DFT results

Calculations on Be2SeS (P-4m2, No. 115) with DFT (LDA) yield a calculated VBM–CBM gap of 2.24 eV.
Calculations on ZrHfGe2O8 (I-4m2, No. 119) with DFT (LDA) yield a Γ-point frequency of the computational cell's topmost phonon branch of 930.6 cm^-1, a reciprocal of the direction-averaged inverse hole effective mass of 2.286 mₑ, a Hill shear modulus of 91.15 GPa, a Young's modulus E in the Hill approximation of 241.0 GPa, a c11 of 398.6 GPa and a c12 of 88.38 GPa.
Calculations on a substitutional sulfur impurity at the nitrogen site (S_{N}) in LaCsNF (R3m, No. 160) (1 in 7) with DFT (PBE) yield a calculated width of the largest electronic gap close to EF of 1.632 eV and a calculated gap between the highest occupied and lowest unoccupied levels of 0.000 eV.
Calculations on Li2BrCl (P4/mmm, No. 123) with PET-MAD-S 1.6 (machine-learned potential) yield a bulk modulus K of 32 GPa.
With MACE-MPA-0 (machine-learned potential), we obtain for Hf4SnGeSi2O16 (P-4m2) a Hill shear modulus of 73.38 GPa, a Young's modulus E in the Hill approximation of 196.4 GPa, a Γ-point frequency of the computational cell's topmost phonon branch of 983.0 cm^-1, an energy relative to the composition-weighted average of Hf2SnSiO8 and Hf2GeSiO8 in their I-4m2 forms of 1.282 meV/atom, a Poisson's ratio (Hill) of 0.338 and a longitudinal sound speed in the polycrystalline material of 6.502 km/s.
Calculations on the (010) face of Mo2W (Cmmm, No. 65) (19.8 Å film) with PET-OMAD-S (machine-learned potential) yield a surface energy of 3.25 J/m².
Calculations on the (010) surface of NiP (Pbca) (3.4 Å film) with DFT (PBEsol) yield an average nearest-neighbour interatomic distance of 2.170 Å, a film thickness (nucleus to nucleus) of 1.855 Å and a shortest interatomic distance of 2.170 Å.
Calculations on a neutral missing aluminum atom (v_{Al}) in TaAlO4 (C2/m, No. 12) (36-atom cell) with DFT (LDA) yield a net μ_spin per cell of 3 μ_B and a maximum local spin moment of 0.707 μ_B.
With DFT (r2SCAN), we obtain for neutral antisite arsenic on the boron sublattice (As_{B}) in GaBPAs (P3m1, No. 156) (36-atom cell) an avg. 1NN radial relaxation around the defect (+ outward, − inward) of 0.351 Å and a maximum atomic displacement in the host lattice of 0.426 Å.
Calculations on the (110) face of NiCoMn2 (P4/mmm, No. 123) (6.1 Å film) with MEAM (force field) yield a surface energy of 1.49 J/m².
With DFT (PBE), we obtain for Co2NiSiGe (P-6m2, No. 187) (under +1.5% of biaxial strain in the (0001) plane (on the ordered crystal's own axes)) a density of states within about 0.4 eV of the Fermi energy of 0.974 states/eV per atom.
Calculations on the (11-20) surface of TaNbCN (P3m1) (4.5 Å film) with DFT (LDA) yield a density of states within about 0.2 eV of the Fermi energy of 0.641 states/eV per atom.
With DFT (r2SCAN), we obtain for GaAl3In4O12 (R3, No. 146) a reciprocal of the direction-averaged inverse hole effective mass of 3.340 mₑ.
With DFT (PBEsol), we obtain for AlGa2InSb4 (Pmm2, No. 25) (under -1.6% of biaxial strain in the (001) plane ({001} on the underlying tetragonal axes)) a calculated gap between the highest occupied and lowest unoccupied levels of 0.192 eV.
Calculations on the (10-10) face of wurtzite AlP (13.4 Å film) with DFT (PBEsol) yield an ionization energy of 5.70 eV.
Experimentally, Mg2Si (Fm-3m) has a Debye temperature of 578 K (from elastic constants, from measured elastic constants). With DFT (PBE), we obtain for cubic Mg2Si a longitudinal sound speed in the polycrystalline material of 7.653 km/s, a transverse elastic wave velocity in the polycrystal of 4.815 km/s and a θD from elastic constants of 568.1 K.